Simulation summary

compound & space group & case & functional & remark & result & experimental value \\
\hline
Ca1 Mo1 O3 & Cmcm & - & GGA-PBEsol & - & volume 11.1 Å³ per atom & Ca1 Mo1 O3 (Pnma): volume = 11.84 Å³/atom (diffraction) \\
Cd1 Te3 Zn2 & C222$_{1}$ & - & revPBE+D3 & - & transverse speed of sound in a polycrystal 1.686 km/s; elastic Debye temperature 179.7 K & - \\
Au1 Cl6 Cs2 Mn1 & P-3m1 & at p = 2 GPa & GGA-PBE & - & volume 27.0 Å³ per atom & - \\
S1 Sc4 Se3 & Pm-3m & - & PET-OMat-S (machine-learned potential) & without LO-TO splitting & top optical phonon 245 cm⁻¹ & - \\